{"compound": "manganese palladium nickel antimonide (Mn2PdNiSb2)", "space_group": "R3m", "system": "+1% biaxial strain in the (0001) plane", "method": "DFT (PBEsol)", "magnetic moment per atom [μ_B/atom]": 1.3}
{"compound": "copper zinc telluride (CuZnTe2)", "space_group": "P3m1", "method": "SOGGA", "optical reflectivity at a wavelength of 589 nm [%]": 10.27, "refractive index at 589 nm": 1.873, "imaginary refractive index (589 nm)": 0.309, "refractive index at 193 nm": 1.438, "imaginary refractive index (193 nm)": 2.240}
{"compound": "Pb2TiBiSe6", "space_group": "R-3", "system": "-2% biaxial strain in the (0001) plane", "method": "DFT (r2SCAN)", "theoretical band gap [eV]": 0.0}
{"compound": "intermetallic AgCo4Ni3", "space_group": "P3m1", "system": "-2.25% biaxial strain in the (0001) plane, other dimensions held", "method": "optB88-vdW", "electronic density of states near the Fermi level (within about 0.2 eV) [states/eV per atom]": 0.992, "spin polarization near EF [%]": -65.44, "maximum local spin moment [Bohr magnetons]": 1.611}
{"compound": "intermetallic ZrAu6Al", "space_group": "P4/mmm", "method": "MACE-MPA-0 (machine-learned potential)", "polycrystalline shear modulus in the Voigt-Reuss-Hill approximation [GPa]": 14.08, "VRH-averaged elastic modulus E [GPa]": 40.73, "C11 [GPa]": 139.4, "C12 [GPa]": 117.8, "C13 [GPa]": 122.5, "C33 [GPa]": 145.9}
{"compound": "vanadium silver oxide (V2AgO6)", "space_group": "P-1", "system": "at 6 GPa", "method": "hybrid DFT (HSE06)", "remark": "doubtful: the run may have ended in a false, metastable or unconverged electronic or spin state", "magnetic moment per atom [μ_B/atom]": 0.0}
{"compound": "intermetallic CeIr3", "space_group": "R-3m", "system": "+0.8% uniaxial strain along [11-20]", "observed": "unstrained CeIr3 (R-3m): volume = 17.65 Å³/atom (diffraction)", "method": "DFT (PBEsol)", "V/N [A^3/atom]": 17}
{"compound": "SrCaIrPtSn4", "space_group": "Amm2", "system": "+1% biaxial strain in the (001) plane, other dimensions held", "method": "hybrid DFT (HSE06)", "electronic density of states near the Fermi level (within about 0.2 eV) [states/eV per atom]": 0.311, "E(ε) − E(0) [meV/atom]": 3.115, "mean in-plane stress σ∥ (positive = tensile) [GPa]": 2.018}
{"compound": "ordered La3In0.5Ga0.5", "space_group": "P-6m2", "method": "PET-MAD-S 1.6 (machine-learned potential)", "min. optical phonon freq. at Γ (imag. as negative) [cm-1]": -43.85}
{"compound": "Pb2Cd2SnSe5", "space_group": "P-1", "system": "P-1 order with 60% unlike pairs", "method": "HSE12s", "remark": "doubtful: it includes the strain energy of another functional's geometry", "relative energy vs. C2/m ordering [meV/atom]": -10.08}
{"compound": "Hg3Cd2S4Se", "space_group": "Imm2", "method": "DFT (r2SCAN)", "V/N [A^3/atom]": 27}
{"compound": "intermetallic CdGa3", "space_group": "Cmmm", "system": "+2% uniaxial strain along [010], other dimensions held", "method": "DFT (r2SCAN)", "electronic density of states near the Fermi level (within about 0.2 eV) [states/eV per atom]": 0.346, "axial stress under uniaxial loading (tensile positive) [GPa]": 1.550}
{"compound": "TiPt8", "space_group": "I4/mmm", "system": "-1% uniaxial strain along [001]", "observed": "unstrained TiPt8 (I4/mmm): volume = 14.96 Å³/atom (diffraction)", "method": "EAM (force field)", "V/N [A^3/atom]": 15}
{"compound": "intermetallic WMo6", "space_group": "I4/mmm", "method": "DFT (PBEsol)", "V/N [A^3/atom]": 15}
{"compound": "ordered Hf0.5Ti2.5C2", "space_group": "P3m1", "method": "DFT (PBEsol)", "electronic density of states near the Fermi level (within about 0.2 eV) [states/eV per atom]": 0.304}
{"compound": "SbF3", "space_group": "P63", "system": "at 4 GPa", "observed": "SbF3 (Ama2) at ambient pressure: optical gap = 4.3 eV (UV-vis-NIR absorption edge)", "method": "DFT-LDA", "theoretical band gap [eV]": 4.0}